Computed values

Q: What does PBEsol give for monoclinic NaSO2Br [P21/m, No. 11]?
A: The unit cell dimension a is 5.505 Å, the cell length b is 5.679 Å and the unit cell dimension c is 6.844 Å.

Q: What does r2SCAN give for rutile vanadium dioxide?
A: The unit cell dimension a is 4.544 Å, the unit cell dimension c is 2.837 Å, the ρ is 4.702 g/cm^3, the average nearest-neighbor distance is 1.913 Å and the minimum nearest-neighbour distance is 1.913 Å.
Measurements on it find a = 4.551, c = 2.851 Å (rutile, 346 K) and a density of 4.65 g/cm³ (C4 (rutile type)).

Task: estimate the r2SCAN result for N replacing P (N_P) in tetragonal ordered GaP0.25As0.25Sb0.5 [I-4, No. 82] (1 of 4 replaced).
Answer: unit cell dimension a 5.805 Å, unit cell dimension c 11.42 Å, average bond length at the dopant site (4 nearest neighbors) 2.049 Å and volume change per atom -3.280 %

Task: estimate the r2SCAN result for Pd substituting for Ag in LaAu4AgGa2 [R-3m] (1 in 4).
Answer: unit cell dimension a 4.448 Å, unit cell dimension c 27.97 Å, average bond length at the dopant site (8 nearest neighbors) 2.791 Å and volume change per atom -0.669 %

Q: What does r2SCAN give for Ta replacing Pd (Ta_Pd) in L12 PdCu3 [Pm-3m, No. 221] (1 of 8 replaced)?
A: The unit cell dimension a is 3.683 Å, the average bond length at the dopant site (12 nearest neighbors) is 2.612 Å and the volume change per atom is 0.895 %.

Q: What does r2SCAN give for tetragonal Cs3PdH5 [P4/mbm, No. 127]?
A: The unit cell dimension a is 8.145 Å and the unit cell dimension c is 6.318 Å.

Q: What does r2SCAN give for Zr substituting for Hf (site 2 of 2) in Hf3TaRu4 [P4/mmm] (1 in 12)?
A: The unit cell dimension a is 3.212 Å, the unit cell dimension c is 12.85 Å, the average bond length at the dopant site (8 nearest neighbors) is 2.806 Å and the volume change per atom is 0.171 %.

Task: estimate the r2SCAN result for EuGe2-type barium disilicide.
Answer: unit cell dimension a 4.057 Å and unit cell dimension c 5.378 Å
As measured, BaSi2 (P-3m1) has a = 4.047, c = 5.33 Å (experimental value quoted from Evers).

Task: estimate the r2SCAN result for V4Mo3Co [P4/mmm].
Answer: unit cell dimension a 3.036 Å and unit cell dimension c 11.96 Å

Task: estimate the PBEsol result for Mo replacing Fe (Mo_Fe) in cubic Co2FeAl [Fm-3m, No. 225] (1 of 8 replaced).
Answer: unit cell dimension a 5.655 Å, average bond length at the dopant site (8 nearest neighbors) 2.463 Å and volume change per atom 1.531 %

Task: estimate the r2SCAN result for Hf substituting for V in Ag2VAsO6 [P-1] (1 in 4).
Answer: unit cell dimension a 6.331 Å, cell length b 6.544 Å, unit cell dimension c 7.236 Å, average bond length at the dopant site (4 nearest neighbors) 2.022 Å and volume change per atom 3.422 %

Q: What does r2SCAN give for Rh replacing Zn (Rh_Zn) in zinc metagermanate ilmenite (1 of 8 replaced)?
A: The unit cell dimension a is 4.973 Å, the unit cell dimension c is 13.96 Å, the average bond length at the dopant site (3 nearest neighbors) is 2.134 Å and the volume change per atom is 1.022 %.

Q: What does r2SCAN+rVV10 give for monoclinic TaMoS2Te2 [Pm, No. 6]?
A: The unit cell dimension a is 5.930 Å, the cell length b is 3.425 Å, the unit cell dimension c is 13.54 Å, the ρ is 7.202 g/cm^3, the average nearest-neighbor distance is 2.528 Å and the conventional unit cell angle β is 90.08 degrees.

Q: What does r2SCAN+rVV10 give for Ce replacing W (Ce_W) in 2H-tungsten ditelluride [P63/mmc, No. 194] (1 of 8 replaced)?
A: The unit cell dimension a is 3.604 Å, the unit cell dimension c is 14.20 Å, the average bond length at the dopant site (6 nearest neighbors) is 2.945 Å and the volume change per atom is 3.582 %.

Q: What does r2SCAN give for Rb replacing Ba (Rb_Ba) in cubic barium polonide [Fm-3m, No. 225] (1 of 16 replaced)?
A: The unit cell dimension a is 7.213 Å, the average bond length at the dopant site (6 nearest neighbors) is 3.687 Å and the volume change per atom is 0.447 %.

Q: What does r2SCAN give for Sn replacing B (Sn_B) in wurtzite boron phosphide (Sn doping level: 6.25%)?
A: The unit cell dimension a is 3.262 Å, the unit cell dimension c is 5.368 Å, the average bond length at the dopant site (4 nearest neighbors) is 2.371 Å and the volume change per atom is 5.795 %.

Task: estimate the r2SCAN result for Sc substituting for V in YVO4 [I41/amd] (1 in 6).
Answer: unit cell dimension a 7.154 Å, unit cell dimension c 6.407 Å, average bond length at the dopant site (4 nearest neighbors) 1.931 Å and volume change per atom 2.683 %

Task: estimate the HSE06 result for Ag replacing Cu (Ag_Cu) in monoclinic HCuOF [P21/c, No. 14] (1 of 8 replaced).
Answer: unit cell dimension a 5.109 Å, cell length b 6.509 Å, unit cell dimension c 5.409 Å, average bond length at the dopant site (4 nearest neighbors) 2.133 Å and volume change per atom 2.786 %

Q: What does r2SCAN give for Cd replacing Ga (Cd_Ga) (site 1 of 3) in monoclinic Ga3Al3P2As4 [Pm, No. 6] (Cd doping level: 8.33%)?
A: The unit cell dimension a is 5.623 Å, the cell length b is 3.969 Å, the unit cell dimension c is 11.91 Å, the average bond length at the dopant site (4 nearest neighbors) is 2.559 Å and the volume change per atom is 0.843 %.

Task: estimate the r2SCAN result for monoclinic PtPd5 [C2/m, No. 12].
Answer: unit cell dimension a 4.794 Å, cell length b 8.299 Å and unit cell dimension c 4.786 Å

Q: What does r2SCAN give for CuPt-ordered GaP0.5As0.5?
A: The unit cell dimension a is 3.929 Å, the unit cell dimension c is 19.25 Å, the ρ is 4.748 g/cm^3, the average nearest-neighbor distance is 2.384 Å and the minimum nearest-neighbour distance is 2.360 Å.

Q: What does PBEsol give for tetragonal V8Ni [I4/mmm, No. 139]?
A: The unit cell dimension a is 8.695 Å, the unit cell dimension c is 3.002 Å, the ρ is 6.822 g/cm^3, the average nearest-neighbor distance is 2.526 Å and the minimum nearest-neighbour distance is 2.524 Å.

Task: estimate the r2SCAN result for trigonal ordered Ta0.5Nb0.5WCo6 [P3m1, No. 156].
Answer: unit cell dimension a 5.084 Å and unit cell dimension c 8.164 Å

Q: What does r2SCAN give for Ag replacing Ni (Ag_Ni) (site 3 of 4) in tetragonal Ti2MoNi9 [P4/mmm, No. 123] (1 of 36 replaced)?
A: The unit cell dimension a is 3.609 Å, the unit cell dimension c is 10.77 Å, the average bond length at the dopant site (12 nearest neighbors) is 2.615 Å and the volume change per atom is 1.538 %.

Task: estimate the r2SCAN result for triclinic TiRhPtCu [P-1, No. 2].
Answer: unit cell dimension a 3.526 Å, cell length b 3.871 Å, unit cell dimension c 4.043 Å, ρ 12.32 g/cm^3, average nearest-neighbor distance 2.618 Å and mean interatomic distance between copper and its 12 nearest neighbouring atoms 2.700 Å

Q: What does PBEsol give for Ir substituting for Ga in Ga2S2Te [I41md] (1 in 12)?
A: The unit cell dimension a is 7.016 Å, the unit cell dimension c is 10.05 Å, the average bond length at the dopant site (4 nearest neighbors) is 2.347 Å and the volume change per atom is -1.946 %.

Task: estimate the r2SCAN result for S replacing Cl (S_Cl) in cubic potassium hexachloromanganate(IV) [Fm-3m, No. 225] (1 of 24 replaced).
Answer: unit cell dimension a 9.675 Å, average distance from the dopant site to its nearest neighbor 2.251 Å and volume change per atom 0.049 %

Task: estimate the HSE06 result for monoclinic MgZrTa2O8 [P2, No. 3].
Answer: unit cell dimension a 4.797 Å, cell length b 5.700 Å and unit cell dimension c 5.093 Å

Q: What does r2SCAN give for Au replacing Pt (Au_Pt) in Cu3Au-type Pt3In (1 of 24 replaced)?
A: The unit cell dimension a is 4.021 Å, the average bond length at the dopant site (12 nearest neighbors) is 2.860 Å and the volume change per atom is 0.467 %.

Task: estimate the r2SCAN result for Hf replacing Cr (Hf_Cr) in C15 NbCr2 [Fd-3m, No. 227] (Hf doping level: 6.25%).
Answer: unit cell dimension a 6.983 Å, average bond length at the dopant site (6 nearest neighbors) 2.598 Å and volume change per atom 2.992 %

Task: estimate the r2SCAN result for tetragonal RbKMgH4 [I4mm, No. 107].
Answer: unit cell dimension a 4.080 Å and unit cell dimension c 13.91 Å

Task: estimate the r2SCAN result for triclinic Y6NiI10 [P-1, No. 2].
Answer: unit cell dimension a 7.664 Å, cell length b 9.612 Å and unit cell dimension c 9.631 Å
As measured, it has a = 7.57 Å (single crystal, 293 K, single-crystal X-ray diffraction, on the paper's own axes).